Computed values

The (010) surface plane of CoFe (Cmmm) (16.0-Å-thick slab) was studied in RPBE, where its work function equals 4.53 eV.
Within PET-OMAD-S+D3(BJ) (machine-learned potential), Zn3GaBN4 (Cc) is found to have an elastic Debye temperature of 353.8 K.
Within GGA-PBE, a (111)-oriented slab of CuNi3 (approximately 8 Å thick) is found to have a magnetic moment of 0.38 μB per atom.
Within WC, the (11-20) surface of CSi3 (R3m) (5.0 Å film) is found to have a calculated band gap of 0.00 eV.
Within PBE+D3(BJ), the (11-20) surface plane of Hg3SSeTe (P3m1) (8.9-Å-thick slab) is found to have an ionization energy of 5.28 eV.
K6ZnSe4 (P63mc) was studied in GGA-PBE, where its formation energy equals -1.09 eV per atom.
Within SevenNet-l3i5+D3(BJ) (machine-learned potential), hexagonal La2O2S (P-3m1) is found to have a formation energy of -3.30 eV per atom. When it is measured, the formation enthalpy is -1724 kJ/mol (powder, average of compiled experimental values).
The (110) surface plane of aluminum arsenide (AlAs) (6.0-Å-thick slab) was studied in r²SCAN, where its mean distance to the nearest neighbour equals 2.438 Å, its distance between the film's outermost nuclei equals 4.440 Å and its shortest distance between two atoms equals 2.421 Å.
Within r²SCAN, the (010) surface plane of CrTiHfN3 (Imm2) (6.5-Å-thick slab) is found to have a calculated band gap of 0.00 eV.
The (100) surface of CuZnAl4 (I422) (12.2 Å film) was studied in GGA-PBEsol, where its surface energy equals 1.21 J/m².
Within PET-OMat-S+D3(BJ) (machine-learned potential), BiSbSeTe2 (C2/m) is found to have a lowest optical phonon at the zone centre (negative if imaginary) of 42.53 cm⁻¹.
Within HSE, an isolated sheet of ordered HfS1.5Se0.5 is found to have an electron affinity of 4.80 eV.